## Al4Si4C7 in R-3m, #166, temperature: 300
r2SCAN results
max. principal κ_L (300 K, BTE, r2SCAN): 83.64 W/(m·K)
isotopically pure average lattice thermal conductivity at room temperature (r2SCAN, BTE): 71.99 W/(m·K)
4ph scattering rate Γ_4ph normalised by the total rate for heat-carrying modes at room temperature (BTE with r2SCAN force constants): 4.1 %
thermal-conductivity-weighted median phonon mean free path at room temperature from r2SCAN BTE calculations: 110.0 nm
phononic thermal conductivity κ_ph parallel to the crystallographic a axis at room temperature from the BTE at the r2SCAN level: 83.64 W/(m·K)
b-axis lattice thermal conductivity at room temperature from the Boltzmann transport equation with r2SCAN: 83.64 W/(m·K)

## WMoTeSe3 in Pmn21, #31, temperature: 600, bands: hse06, carriers: electrons, doping: 19
phonons at Γ and the response to a field (r²SCAN+rVV10) results
zero-frequency dielectric constant ε(0) given to AMSET: 13.4
effective polar-optical-phonon (POP) energy: 29 meV

## La3GaO6 in Cmc21, #36
HSE06 results
calculated smallest valence-to-conduction band separation at the same k-point: 5.62 eV
calculated band gap in the presence of spin-orbit coupling: 5.47 eV

## Rb3Ca2VMo2O12 in C2, #5
r2SCAN results
net spin moment: 0.00 Bohr magnetons per atom

## PbSnGe2Te4 in Cm, #8
HSE06 results
net spin moment: 0.00 Bohr magnetons per atom

## Ge5P6 in P21/m, #11
r²SCAN+rVV10 results
thermal-conductivity-weighted median phonon mean free path at room temperature from r2SCAN BTE calculations: 82.5 nm
4ph scattering rate Γ_4ph normalised by the total rate for heat-carrying modes at room temperature (BTE with r2SCAN force constants): 8.6 %

## Bi5In2O12 in C2/m, #12
r2SCAN results
volume per atom: 14.5 Å³/atom

## half-Heusler LiInSi
r²SCAN+rVV10 results
crystal density: 4.15 g/cm^3
energy relative to competing phases: 38 meV/atom
cohesive energy E_c: 3.23 eV per atom

## 3R-CuAlO2
r2SCAN results
fully quasi-harmonic mean linear thermal expansivity at room temperature computed with r2SCAN: 6.6 ×10⁻⁶ K⁻¹
proportion of the positive part of the thermal expansion coefficient α at room temperature cancelled by phonons with Grüneisen parameter γ < 0, from the r2SCAN functional: 0.00 %
ratio of lattice thermal conductivity to coefficient of linear thermal expansion at room temperature (r2SCAN): 9.53 MW/m
observed: linear thermal expansion coefficient = 4.1 10⁻⁶/K (delafossite, along c, 298 to 1273 K)

## Ba6N2Se3 in R-3c, temperature: 600, bands: hse06, carriers: holes, doping: 19
AMSET without the carriers' screening of phonons (r²SCAN's bands fitted to HSE06's, with spin-orbit coupling) results
p-type Seebeck coefficient S (10¹⁹ cm⁻³, 600 K, AMSET): 550 uV/K
(S²σ)_max for hole doping (AMSET, T = 600 K): 2.2 μW/(cm K²)
AMSET best-axis power factor S²σ at optimal hole doping at 600 K: 4.0 μW/(cm K²)
p-type power factor anisotropy at 600 K (AMSET, best-axis peak over worst-axis value at the same doping): 3.0
peak p-type ZT at 600 K with an assumed lattice thermal conductivity: 0.13

## LiGd3W3SiO16 in P-4, #81
r2SCAN results
remark: the magnetic order is undecided
max. atomic moment: 6.88 μB
saturation magnetisation μ_0M_s: 0.27 T
energy change from FM to the most stable non-FM ordering: -1 meV per magnetic atom

## Cs2CuVTe4 in Pca21, #29
r2SCAN results
B_0: 14 GPa

## CaCo2Sb2O8 in Cmce, #64, double counting: following, bands: pbesol, kelvin: 600, wavelength: 633
PBEsol+DMFT at 600 K with no U on the anions results
paramagnetic-phase gap from DMFT optics: 0.6 eV
DMFT reflectance at 633 nm: 17 %
optical absorption coefficient α at λ = 633 nm (DMFT): 3.3 per μm
DMFT absorption onset (α = 5 μm⁻¹) in the insulating state: 2.2 eV
share of incident solar energy absorbed by a 200 nm thin film in DMFT: 41 %

## CsSr2As in R-3m, #166
r²SCAN+rVV10 results
max. atomic moment: 0.16 μB
saturation magnetisation μ_0M_s: 0.07 T
magnitude of the spin polarisation P at the Fermi energy: 38 %

## BePtS2 in P42/mmc
r2SCAN results
crystal density: 6.73 g/cm^3
energy relative to competing phases: 47 meV/atom
cohesive energy E_c: 4.68 eV per atom

## monazite-type LaVO4
r2SCAN results
volume per atom: 13.9 Å³/atom
observed: volume = 13.91 Å³/atom (diffraction)

## Sr21La6O26 in Immm, #71
r²SCAN, from the optical spectrum results
conduction-electron plasma energy: 1.96 eV

## Ag2Hg2InAsSe6(010) surface in Cm, #8
r²SCAN+rVV10 results
valence band maximum below the vacuum level: 5.52 eV

## Sc4ZrP5 in Immm, #71
r²SCAN with the coupling to phonons results
Sommerfeld coefficient γ (r2SCAN, SOC-corrected where applicable): 5.33 mJ/(mol K²)

## BaFe2S3 in Pmc21, #26
r2SCAN results
B_0: 41 GPa

## CsPbSb in P3m1, #156
HSE06 results
calculated smallest valence-to-conduction band separation at the same k-point: 0.87 eV

## Ag2SiP2 in I-42d, #122
r2SCAN results
net spin moment: 0.00 Bohr magnetons per atom

## FeZnGa2 in P42/mnm, #136
r2SCAN results
max. atomic moment: 1.69 μB
saturation magnetisation μ_0M_s: 0.00 T
magnitude of the spin polarisation P at the Fermi energy: 0.00 %
energy change from FM to the most stable non-FM ordering: -9 meV per magnetic atom

## SiPF7 in R3m, #160
r²SCAN+rVV10 results
formation energy per atom: -2.99 eV per atom